Computed values

compound  symmetry  system  theory  result  measured
NaLu2NbO6  P2_1/c, no. 14  -  r²SCAN  theoretical direct gap Eg,dir 4.145 eV  -
ordered Sn0.5Si0.5O2  P312, no. 149  +1.5% equibiaxial strain in (0001)  PBEsol0  theoretical direct gap Eg,dir 4.541 eV  -
LiZn2AlSe4  I-4, no. 82  -  DFT-LDA  theoretical direct gap Eg,dir 1.974 eV  -
Hf4SnS3Se7  P3m1, no. 156  uniaxial strain ∥ [1-100]: +1.6%, transverse dimensions constant  HSE06+D3  theoretical direct gap Eg,dir 1.896 eV; energy relative to the unstrained structure 2.310 meV per atom; uniaxial stress (+ tensile, − compressive) 1.932 GPa  -
ScSiO  R-3m, no. 166  -  HSE  theoretical direct gap Eg,dir 1.513 eV; reciprocal of the direction-averaged inverse hole effective mass 0.801 m_e; shear modulus (VRH average) 73.89 GPa; Young's modulus (Voigt–Reuss–Hill average) 185.0 GPa; C11 230.5 GPa; C12 85.39 GPa  -
Rb3RhClF5  Cm, no. 8  -  GGA-PBEsol  theoretical direct gap Eg,dir 1.985 eV  -
arsenic monosulfide (AsS)  C2/c, no. 15  pressurized to 3 GPa  r²SCAN+rVV10  theoretical direct gap Eg,dir 1.652 eV  -
vacancy-ordered double perovskite cesium hexabromoplatinate  Fm-3m, no. 225  -  HSE  theoretical direct gap Eg,dir 2.382 eV  optical gap 1.88 eV (powder)
NaIn4I5  R-3m, no. 166  -  r²SCAN  theoretical direct gap Eg,dir 1.721 eV  -
CuAgB2Se4  I-4, no. 82  +1.5% equibiaxial strain in (001)  ωB97X  theoretical direct gap Eg,dir 6.974 eV  -
ordered PdSi2.5Ge0.5P2  P1, no. 1  uniaxial strain ∥ [010]: -4.5%, transverse dimensions constant  rev-vdW-DF2  theoretical direct gap Eg,dir 1.022 eV  -
CuCl  F-43m  on the lattice of CuBr  r²SCAN  theoretical direct gap Eg,dir 0.666 eV  unstrained CuCl (F-43m): band gap 3.4 eV (direct)
Cu2ZrS3  P2_1/m, no. 11  -  HSE06+D3(BJ)  theoretical direct gap Eg,dir 1.455 eV  -
ordered PbTe0.75Se0.25  Pm-3m, no. 221  -  rMS-RPBEl  theoretical direct gap Eg,dir 0.195 eV  -
Mg2SbAs3  Cmc21  -  r²SCAN  theoretical direct gap Eg,dir 1.009 eV  -
PbBi2HfO6  R3, no. 146  at the lattice parameters of CaBi2HfO6  GGA-PBEsol  theoretical direct gap Eg,dir 2.201 eV  -
γ-TaNO  -  +0.8% equibiaxial strain in (100)  WC  theoretical direct gap Eg,dir 2.375 eV  unstrained TaNO (C2/m): smallest direct gap 2.59 eV (powder, optical)
Zn4O3S  I-42m  -  HSE  theoretical direct gap Eg,dir 2.307 eV; reciprocal of the direction-averaged inverse hole effective mass 0.567 m_e  -
Mg2LaBiO6  R3  -  MS0  theoretical direct gap Eg,dir 2.092 eV  -
indium(III) oxide (In2O3)  C2/m, no. 12  -1.5% equibiaxial strain in (001)  GW (G0W0 from r²SCAN)  theoretical direct gap Eg,dir 1.884 eV  unstrained In2O3 (bixbyite, Ia-3): band gap 2.9 eV
Pd3Sb2S8  P-3m1  -  HSE06+D3(BJ)  theoretical direct gap Eg,dir 1.924 eV; reciprocal of the direction-averaged inverse hole effective mass 1.548 m_e  -
Zn3AsCl3  Pm  -  DD-RSH-CAM  theoretical direct gap Eg,dir 2.980 eV  -
NaGaCl3Br  Cm  -  r²SCAN-L  theoretical direct gap Eg,dir 4.243 eV  -
Li4TiS4  I-42m, no. 121  -  r²SCAN  theoretical direct gap Eg,dir 3.164 eV  -